Computed values

| Crystal | Space group | Case | Method | Remark | Result | experimental value |
|---|---|---|---|---|---|---|
| τ-boride Co20Ti3B6 (110) | - | - | r²SCAN | - | surface energy 2.8 J/m² | - |
| monoclinic Pd16B3 (palladium boride) | C2/c | (010) facet | r²SCAN | - | surface energy 1.6 J/m² | - |
| monoclinic RuIn8Cd7Cs8F48 | Cm | - | PBE0 | - | formation energy -2.6 eV per atom | - |
| orthorhombic Ba2YInSe5 (barium yttrium indium selenide) | Cmc21 | - | r2SCANh | - | volume 30 Å³ per atom | volume = 29.37 Å³/atom (153 K, diffraction) |
| thortveitite-type dicalcium diarsenate | - | - | HSE06 | - | calculated least direct gap 5.76 eV; calculated band gap with spin-orbit coupling 5.76 eV; density 3.56 g/cm³; energy above competing phases -17 meV/atom | - |
| rhombohedral SbSiTe3 | R-3 | - | HSE06 | - | calculated least direct gap 0.71 eV | band gap = 0.6 eV (powder, optical absorption edge) |
| rhombohedral Zn2FeAlTi2P6O24 | R3 | - | r2SCAN+U | the magnetic order is undecided | magnetic moment 0.1 μB per atom | - |
| Cd3BeS4 | Pmn21 | carriers: holes | HSE06 | - | hole mass in HSE06, in the lightest direction 0.54 mₑ; hole mass in HSE06, in the heaviest direction 1.60 mₑ; assured density-of-states mass of the holes in HSE06 0.95 mₑ; complexity factor of the holes in HSE06 1.1; assured complexity factor of the holes in HSE06 1.1; least vertical distance from the holes' band to the next, near its edge, in HSE06 0.05 eV | - |